Calculated properties

NiHf2S4 (P-1, No. 2) was studied in r2SCAN meta-GGA, where its mean atomic volume equals 18.9 Å³ per atom.

LaY2Ag3F12 (P3) was studied in r2SCAN meta-GGA, where its mean atomic volume equals 13.4 Å³ per atom.

Within r²SCAN+U, KNi3TeO8 (R-3, No. 148) is found to have a mean atomic volume of 14.7 Å³ per atom.

hexagonal tungsten bronze-type AlF3 was studied in r2SCAN meta-GGA, where its mean atomic volume equals 12.2 Å³ per atom. In experiments on it, the volume is 12.36 Å³/atom (diffraction).

La16Ni7VO24F16 (P1, No. 1) was studied in r²SCAN+U, where its mean atomic volume equals 13.6 Å³ per atom.

Ir2B (Pnnm, No. 58) was studied in r2SCAN meta-GGA, where its mean atomic volume equals 12.4 Å³ per atom.

Within rev-vdW-DF2, CaC2-type YC2 is found to have a mean atomic volume of 13.7 Å³ per atom. Experimentally, it has a volume of 13.95 Å³/atom (diffraction).

Rb2PbTiO4 (R3m, No. 160) was studied in r2SCAN meta-GGA, where its mean atomic volume equals 22.5 Å³ per atom.

GaAsO4 (Pna2_1, No. 33) was studied in r2SCAN meta-GGA, where its mean atomic volume equals 17.0 Å³ per atom. As measured, GaAsO4 (P3121) has a volume of 13.63 Å³/atom (293 K, diffraction).

Ta8Os3Ir5Be3Al3Sn5 (R3m, No. 160) was studied in r2SCAN meta-GGA, where its mean atomic volume equals 17.3 Å³ per atom.

Within r2SCAN meta-GGA, CaRuGe3 (Pm-3n, No. 223) is found to have a mean atomic volume of 18.3 Å³ per atom.

Within r²SCAN+rVV10, orthorhombic MgSiN2 (Pna2_1, No. 33) is found to have a mean atomic volume of 10.6 Å³ per atom.